Simulation summary

Calculations on ZrS2 (space group P63mc) (-4.5% biaxial strain in the (0001) plane) with rev-vdW-DF2 yield a volume per atom of 21.2 A^3/atom.
Calculations on monoclinic CaMgFe4O6 (space group C2/m) with MACE-MPA-0 (machine-learned potential) yield a volume per atom of 11.3 A^3/atom.
With r²SCAN+SOC, we obtain for rhombohedral Pb2HgSn2S5 (space group R-3m) a volume per atom of 24.5 A^3/atom.
With GGA-PBEsol, we obtain for cubic Ba2AuBi (space group Fm-3m) a volume per atom of 34.4 A^3/atom.
With r²SCAN+rVV10, we obtain for Li2TlInI4 (space group P2/m) a volume per atom of 33.5 A^3/atom.
With vdW-DF-cx, we obtain for Mg2Zn3Al (space group R-3m) a volume per atom of 16.8 A^3/atom.
Calculations on double perovskite NaLa2TaO6 with BEEF-vdW yield a volume per atom of 14.4 A^3/atom.
Calculations on cubic Li2PtAl (space group F-43m) with BLYP yield a volume per atom of 14.4 A^3/atom. As measured, it has a volume of 13.47 Å³/atom (diffraction).
Calculations on Sr2Au2AsPO8 (space group Amm2) with r²SCAN yield a volume per atom of 14.8 A^3/atom.
With r²SCAN, we obtain for trigonal InAlBAs3 (space group P3m1) a volume per atom of 21.6 A^3/atom.
Calculations on La2AsTe (space group R-3m) with MS-B86bl yield a volume per atom of 31.7 A^3/atom.
With PET-OMat-S (machine-learned potential), we obtain for LaScGa2 (space group P4/mmm) a volume per atom of 22.6 A^3/atom.
With HISS+SOC, we obtain for hexagonal La3RhAl3Ge2 (space group P-62m) a volume per atom of 22.3 A^3/atom.
Calculations on CdLa2 (space group Cmcm) with GGA-PBEsol yield a volume per atom of 30.8 A^3/atom.
Calculations on trigonal BaCu2Se2 (space group P-3m1) with GAM yield a volume per atom of 25.4 A^3/atom. Measurements on BaCu2Se2 (Pnma) find a volume of 21.75 Å³/atom (diffraction).
Calculations on argutite (germanium oxide) with r²SCAN+D3(BJ) yield a volume per atom of 9.2 A^3/atom. When GeO2 (P42/mnm) is measured, the volume is 9.22 Å³/atom (diffraction).
Calculations on C54-titanium disilicide (uniaxial strain ∥ [001]: +2.4%) with GGA-PBEsol yield a volume per atom of 14.0 A^3/atom. When unstrained TiSi2 (Fddd) is measured, the volume is 14.14 Å³/atom (diffraction).
Calculations on orthorhombic Sr2CuRuFe2Si4 (space group C222) with MACE-MPA-0 (machine-learned potential) yield a volume per atom of 17.7 A^3/atom.
Calculations on hexagonal HfTe2 (hafnium ditelluride) (space group P63mc) with vdW-DF3-opt1 yield a volume per atom of 29.9 A^3/atom.
Calculations on Ba2AuSb (space group Fm-3m) with GAM yield a volume per atom of 38.3 A^3/atom.
With r²SCAN+rVV10, we obtain for cubic PtCu2Al (space group F-43m) a volume per atom of 13.0 A^3/atom.
With PET-OMAD-S (machine-learned potential), we obtain for CaF2-type cobalt disilicide (ε_biax = +1% in the (001) plane) a volume per atom of 12.6 A^3/atom. As measured, unstrained CoSi2 (Fm-3m) has a volume of 12.87 Å³/atom (diffraction).
With GGA-PBEsol, we obtain for Sr2CaRuO6 (space group I4/m) a volume per atom of 13.3 A^3/atom.
Calculations on LaZrSi (space group P4/nmm) with optB86b-vdW yield a volume per atom of 24.4 A^3/atom.